DFT results

CdLi4Ge2Te2Se5 (space group Cc) by r²SCAN+rVV10 → cell volume per atom 25.9 Å³/atom
La4C3 (space group I-43d) by r²SCAN+rVV10 → cell volume per atom 21.4 Å³/atom
Sn2La3 (space group P4/mbm) by r²SCAN → cell volume per atom 33.7 Å³/atom
Hg7MoP13 (space group P-3) by r²SCAN+rVV10 → cell volume per atom 22.3 Å³/atom
Hf4Ni2O (space group Fd-3m) by r²SCAN → cell volume per atom 15.6 Å³/atom
Al10Zn3Ca3Te20 (space group P1) by r²SCAN → cell volume per atom 31.5 Å³/atom
K4HgCdTe2 (space group R-3m) by r²SCAN+rVV10 → cell volume per atom 34.8 Å³/atom
PaAuO4 (space group I4/mcm) by r²SCAN → cell volume per atom 12.8 Å³/atom
Ag6SiO8S (space group I41/amd) by r²SCAN → cell volume per atom 13.6 Å³/atom [experimental value: volume = 13.75 Å³/atom (diffraction)]
Ir4OsMnRe2 (space group Pmma) by r²SCAN → cell volume per atom 14.1 Å³/atom
Mo8PdCo7Sr16O48 (space group P1) by r²SCAN+U → cell volume per atom 12.4 Å³/atom
GaAc2N3 (space group Pnma) by r²SCAN+rVV10 → cell volume per atom 16.7 Å³/atom
Ga8Zn16Ti8H (space group Pm), no spin by r²SCAN → cell volume per atom 14.3 Å³/atom
LiMgAlTeO6 (space group R3) by r²SCAN → cell volume per atom 10.1 Å³/atom
MnLiSe2 (space group P-3m1) by r²SCAN → cell volume per atom 19.0 Å³/atom
TiC2N4 (space group Pbcn) by r²SCAN+rVV10 → cell volume per atom 13.4 Å³/atom